Simulation summary

| Formula | Space group | System | Functional | Atomic volume [Å³ per atom] | experimental value |
|---|---|---|---|---|---|
| 3R graphite (C) | - | C2/m symmetry prior to optimization | GFN1-xTB (tight binding) | 8.6 | volume 8.74 Å³/atom (diffraction) |
| NbTaLi2O6 | No. 146 | - | MACE-MPA-0 (machine-learned potential) | 11.7 | - |
| InS | No. 194 | - | PBE | 23.1 | InS (Pnnm): volume 23.29 Å³/atom (diffraction) |
| 1T-ZrTe2 | P-3m1 | - | LDA | 27.7 | - |
| HfZrPb2O6 | No. 107 | - | MACE-MPA-0 (machine-learned potential) | 14.9 | - |
| AlInO3 | No. 161 | -2% equibiaxial strain in (0001) | MACE-MPA-0 (machine-learned potential) | 10.3 | - |
| Sb | No. 64 | - | PBE+D3(BJ) | 29.7 | Sb (R-3m): volume 30.14 Å³/atom (diffraction) |
| zinc-blende ZnSe | - | - | PET-MAD-S 1.6 (machine-learned potential) | 22.7 | volume 22.55 Å³/atom (diffraction) |
| NbP | No. 109 | +1.5% equibiaxial strain in (100) | PBEsol | 15.8 | - |
| AlCo | No. 164 | - | EAM (force field) | 13.7 | - |
| SiGa | No. 186 | at 2 GPa | r2SCAN | 20.6 | - |
| In2TeP | No. 40 | - | WC | 26.4 | - |
| CrGeO4 | No. 65 | - | SevenNet-l3i5 (machine-learned potential) | 9.8 | - |
| VNbO4 | No. 109 | uniaxial strain ε = -4.5% along [001] | PBEsol | 10.6 | - |
| Ge3SSeTe | No. 156 | - | WC | 22.4 | - |
| SnGa2Co6Mn3 | No. 164 | - | MACE-MPA-0 (machine-learned potential) | 12.4 | - |
| ZnTe | No. 186 | - | r2SCAN | 28.6 | ZnTe (F-43m): volume 28.22 Å³/atom (diffraction) |
| GaAlTi2O6 | No. 146 | -1.5% equibiaxial strain in (0001) | PET-OMat-S (machine-learned potential) | 10.0 | - |
| PdHfSi2 | No. 26 | - | r2SCAN | 16.4 | - |
| CrNaSe2 | No. 166 | - | LDA | 19.5 | volume 20.50 Å³/atom (300 K, diffraction) |
| TiZrCaSrO6 | No. 112 | uniaxial strain ε = +2% along [001] | rigid-ion Morse (force field) | 12.8 | - |
| Au2PbHfO4 | P-3m1 | - | PBEsol | 16.2 | - |
| 1T-PtSe2 | P-3m1 | - | LDA | 19.1 | volume 20.18 Å³/atom (diffraction) |
| 2H-InCuO2 | - | +0.8% equibiaxial strain in (11-20) | PET-MAD-S 1.6+D3(BJ) (machine-learned potential) | 13.6 | unstrained InCuO2 (R-3m): volume 13.60 Å³/atom (diffraction) |